| compound | space group | system | method | remark | result | expt. |
|---|---|---|---|---|---|---|
| InSbTe | Pnma | - | HSE06 | - | theoretical minimum direct band gap 1.02 eV | - |
| Al₅U | Cmmm | - | r2SCAN | - | mean E_vac for a set of vacancies 0.99 eV | - |
| MgTlF₃(101̄1) slab | P6₃/mmc | - | r2SCAN | - | γ_surf 0.56 J m⁻² | - |
| Pa4Al3 | P6/mmm | compare: mixture | RPBE against the same mixture relaxed again | - | RPBE energy relative to the mixture of competing phases 23 meV per atom | - |
| Al₆MoZr | P4/mmm | - | r²SCAN+rVV10 | - | net magnetization 0.00 μ_B/atom | - |
| tetragonal Cu₂BaS₂ | - | face: (1 0 3), atoms: as cut | a search for surface states (r²SCAN+rVV10) | - | theoretical total extent of surface states into the band gap 0.25 eV; theoretical extension of filled surface states into the gap from the valence band edge 0.25 eV; theoretical in-gap extent of unoccupied surface states below the bulk CBM 0.00 eV | - |
| NbBiO₄ | P1̄ | start: r²SCAN | GW (G₀W₀@r²SCAN) | - | theoretical bandgap energy 4.15 eV | optical gap = 3.36 eV (at an unstated temperature, by diffuse reflectance, on a polycrystal) |
| Al2SeO6 | Pnnm | - | r2SCAN | - | average volume per atom 9.4 Å3/atom | - |
| wurtzite InSb | - | - | HSE06 | - | theoretical bandgap energy 0.36 eV | InSb (sphalerite, F-43m): band gap = 0.18 eV (at Γ) |
| SrAl2SiO3N2 | P212121 | - | r²SCAN, of the electrons alone, at long wavelengths | - | refractive index (RI) 1.811; n_max − n_min 0.029 | - |
| BeRu₂W(331) slab | Fm3̄m | - | r2SCAN | - | γ_surf 3.36 J m⁻² | - |
| ZnBaOTe | Cmcm | - | r2SCAN | - | G 29 GPa; E-modulus 72 GPa | - |
| Pd₅GeSb | P6₃cm | - | r²SCAN+rVV10 | - | net magnetization 0.00 μ_B/atom | - |
| La2MgO2Se2 | P-4m2 | - | r2SCAN | - | r2SCAN high-frequency relative permittivity 5.19 | - |
| FeLi₂KO₃ | Cmcm | - | r²SCAN+U | - | average volume per atom 12.1 Å3/atom | - |
| RuAsS | P2₁ | - | G0W0 with spin-orbit coupling | - | theoretical bandgap energy 0.59 eV | RuAsS (arsenopyrite type, P21/c): optical gap = 1.2 eV (298 K, approximate, diffuse reflectance) |
| Al₇Ga₈Ag₁₆DyTe₃₂ | I4̄ | - | r²SCAN+rVV10 | - | formation energy -0.37 eV/atom | - |
| Zn₃Pd₂Ba(112̄1) slab | P6/mmm | - | r2SCAN | on (11−21), S next to Ba and Zn, H to Ba, Pd and Zn | r2SCAN energy of H₂S fragments coadsorbed on neighboring sites -1.39 eV | - |
| fluorite-type RhH₂ | - | - | r2SCAN | - | incompressibility 204 GPa | - |
| PrSc24In7S48 | R3 | - | r²SCANh | 4f moments left out | net magnetization 0.00 μ_B/atom | - |
| V3Mn2Ru | P4/mmm | (116) surface | r2SCAN | - | electron work function 3.94 eV | - |
| Au₄Zr | Pnma | - | r2SCAN | - | formation energy -0.46 eV/atom | - |
| IrNiCa | Imma | - | r2SCAN | - | crystal density 9.84 g/cc; energy relative to competing phases 20 meV per atom; cohesive energy 5.02 eV/atom; density of states at the Fermi level 0.65 per eV per atom | - |
| Pt₃Ni₂ | P1̄ | Ga interstitial (Gaᵢ) | r2SCAN | - | change in total magnetic moment of the cell on adding one Ga atom -1.47 Bohr magnetons | - |
| Sn₂MgO₅ | Cmcm | - | r2SCAN | - | crystal density 5.47 g/cc; energy relative to competing phases 57 meV per atom; cohesive energy 4.87 eV/atom | - |
| FeMnLaGe₂ | I4̄m2 | - | r2SCAN | - | incompressibility 86 GPa | - |
| Co₇Fe₉(210) slab | Pm3̄m | - | r2SCAN | - | γ_surf 2.94 J m⁻² | - |
| Sm8Pd7TlSb16 | I-4m2 | - | PBEsol | - | incompressibility 78 GPa | - |
| LiTi2Al3 | P4/mmm | - | r2SCAN | - | formation energy -0.34 eV/atom | - |
| NbAgO₃ | Cmcm | - | HSE06 | - | formation energy -1.93 eV/atom | - |
| MnK₂O₄(001) slab | Pnma | - | r2SCAN | - | non-dissociative H₂ adsorption energy with the r2SCAN functional -0.06 eV | - |
| AuSn7Ge16O48 | C2 | - | r2SCAN | - | incompressibility 77 GPa | - |